| Crystal | Space group | Theory | Volume [Å³ per atom] | experiment |
|---|---|---|---|---|
| CaCe₂PdPt₂Pb₃ | Amm2 | r2SCAN | 24.0 | - |
| C₂H₆N₄O | P2₁/c | r²SCAN+rVV10 | 8.6 | volume 9.18 Å³/atom (diffraction) |
| Mg₅InGa₄ | P4/mmm | r2SCAN | 19.5 | - |
| RuGe₂ | C2/m | r2SCAN | 16.0 | - |